{"formula": "PdGeTe", "sg": "#31", "xc": "DFT-PBEsol", "min. optical phonon freq. at Γ (imag. as negative) [cm⁻¹]": 77.35, "λ": 0.333, "mean free path of electrons at 300 K [nm]": 9.097}
{"formula": "AlNbO4", "sg": "F-43m", "xc": "PBEsol+U", "incompressibility [GPa]": 95}
{"formula": "Al₂PtRh", "sg": "#65", "xc": "DFT-PBEsol", "average volume per atom [Å3/atom]": 13.7}
{"formula": "AlMn₂B₂ MAB phase", "sg": "#65", "case": "uniaxial strain ε = -1% along [100]", "xc": "DFT (r2SCAN)", "longest Mn bond length in the first coordination shell [Å]": 2.167, "average transverse strain [%]": 0.346}
{"formula": "Mg2Hg4Se5S", "sg": "Cm", "case": "+1.5% biaxial strain in the (100) plane, other dimensions held", "xc": "BEEF-vdW", "E(ε) − E(0) [meV per atom]": 3.583, "mean in-plane stress σ∥ (positive = tensile) [GPa]": 1.278}
{"formula": "Ti₄MoC₅", "sg": "#87", "xc": "PET-OMAD-S (machine-learned potential)", "isotropic shear modulus μ (Hill approximation) [GPa]": 160.6, "polycrystalline Young's modulus (Hill) [GPa]": 402.2, "elastic constant C11 [GPa]": 524.0, "elastic constant C12 [GPa]": 157.0, "elastic constant C13 [GPa]": 126.9, "elastic constant C33 [GPa]": 566.1}
{"formula": "Ga5P2As3", "sg": "Cm", "case": "at 6 GPa", "xc": "DFT-PBEsol", "computed minimum direct band gap [eV]": 1.448, "measured": "GaAs0.6P0.4 (alloy, F-43m) at ambient pressure: band gap 1.91 eV (300 K)"}
{"formula": "CsAgPbF6", "sg": "P312", "case": "on the lattice of CsNaPbF6", "xc": "DFT-PBEsol", "min. optical phonon freq. at Γ (imag. as negative) [cm⁻¹]": 14.04}
{"formula": "ordered Pt₅Sn₀.₅Ge₀.₅", "sg": "#2", "xc": "DFT (r2SCAN)", "average volume per atom [Å3/atom]": 15.7}
{"formula": "CuIrHf", "sg": "#63", "xc": "DFT-PBEsol", "DOS within ~0.2 eV of EF [states/eV per atom]": 0.574}
{"formula": "Al4PAs3", "sg": "Pm", "xc": "DFT-PBEsol", "average volume per atom [Å3/atom]": 22.3}
{"formula": "Mg₂Cd₂SSe₃", "sg": "#156", "xc": "WC", "computed band gap [eV]": 1.15}
{"formula": "AlIn₂N₃", "sg": "#156", "case": "under an applied pressure of 5 GPa", "xc": "vdW-DF-cx", "average volume per atom [Å3/atom]": 13.6}
{"formula": "SnCu₂MgSeTe₃", "sg": "#8", "xc": "DFT (r2SCAN)", "enthalpy of formation [eV per atom]": -0.43}
{"formula": "CoGaK₂O₄", "sg": "#6", "xc": "hybrid DFT (HSE06)", "computed band gap [eV]": 3.99}
{"formula": "Ga₃InSbAs₃", "sg": "#38", "xc": "EV93", "computed band gap [eV]": 0.38}
{"formula": "Al₂NiPt", "sg": "#123", "xc": "DFT (r2SCAN)", "phonon contribution to the basal-plane electrical resistivity at 300 K [uOhm cm]": 11.40, "c-axis resistivity due to electron-phonon scattering at 300 K [uOhm cm]": 13.83, "λ": 0.661, "mean free path of electrons at 300 K [nm]": 11.73}
{"formula": "CuNb₂Ge", "sg": "#123", "xc": "rSCAN", "remark": "doubtful: it includes the strain energy of another functional's geometry", "enthalpy of formation [eV per atom]": -0.18}
{"formula": "Cs2TiBr6", "sg": "Fm-3m", "xc": "hybrid DFT (HSE06)", "computed band gap [eV]": 2.85, "measured": "optical gap 1.88 eV (powder, indirect optical onset)"}
{"formula": "NbMo2CrO6", "sg": "R3", "case": "on the lattice of VMo2CrO6", "xc": "vdW-DF-cx", "remark": "doubtful", "computed band gap [eV]": 0.00}
{"formula": "CuAg₂Pt₃", "sg": "#164", "xc": "OFR2", "average volume per atom [Å3/atom]": 15.0}
{"formula": "Sn₂VTa", "sg": "#107", "xc": "PET-OMAD-S (machine-learned potential)", "incompressibility [GPa]": 97}
{"formula": "ordered GeS₀.₅Se₀.₅", "sg": "#166", "xc": "DFT-PBEsol", "min. optical phonon freq. at Γ (imag. as negative) [cm⁻¹]": -84.34}
{"formula": "Cu₂SiS₂Te", "sg": "#44", "case": "under an applied pressure of 16 GPa", "xc": "DFT-PBEsol", "remark": "doubtful", "average high-frequency dielectric constant": 10.69, "mean long-wavelength refractive index": 3.270}
{"formula": "InTi₂", "sg": "#63", "case": "-2.25% equibiaxial strain in (001)", "xc": "DFT (r2SCAN)", "DOS within ~0.2 eV of EF [states/eV per atom]": 0.792, "E(ε) − E(0) [meV per atom]": 15.86, "mean in-plane stress σ∥ (positive = tensile) [GPa]": -6.512}
{"formula": "Al₂NbTi₅C₄", "sg": "#156", "xc": "MS-B86bl", "DOS within ~0.4 eV of EF [states/eV per atom]": 0.322}
{"formula": "GaAlAsSb", "sg": "#160", "xc": "PET-OMAD-S (machine-learned potential)", "min. optical phonon freq. at Γ (imag. as negative) [cm⁻¹]": 54.01, "directionally averaged lattice thermal conductivity κL at 300 K [W/(m K)]": 21.37, "in-plane (⊥ c) lattice thermal conductivity at 300 K [W/(m K)]": 20.63, "κph ∥ c at 300 K [W/(m K)]": 22.85, "orientation-averaged phonon thermal conductivity at 300 K for isotopically pure material [W/(m K)]": 21.70}
{"formula": "MgCaSrPAs", "sg": "#36", "xc": "DFT-PBEsol", "average volume per atom [Å3/atom]": 25.2}
{"formula": "Lu₂BaSe₄", "sg": "#227", "xc": "hybrid DFT (HSE06)", "computed minimum direct band gap [eV]": 3.358}
{"formula": "Zn₃Cd₄Se₇", "sg": "#160", "xc": "PET-OMat-S (machine-learned potential)", "average volume per atom [Å3/atom]": 27.2}
{"formula": "GaAg₂BO₄", "sg": "#82", "case": "-0.75% equibiaxial strain in (001)", "xc": "DFT (r2SCAN)", "average volume per atom [Å3/atom]": 11.2}
{"formula": "ordered Mg₀.₂₅Cd₀.₇₅S", "sg": "#160", "case": "(101̄0) in-plane biaxial strain of -4.5%, no out-of-plane cell relaxation", "xc": "hybrid DFT (HSE06)", "mean NN distance [Å]": 2.434, "shortest bond length from Mg to its first coordination sphere [Å]": 2.369, "longest Mg bond length in the first coordination shell [Å]": 2.419}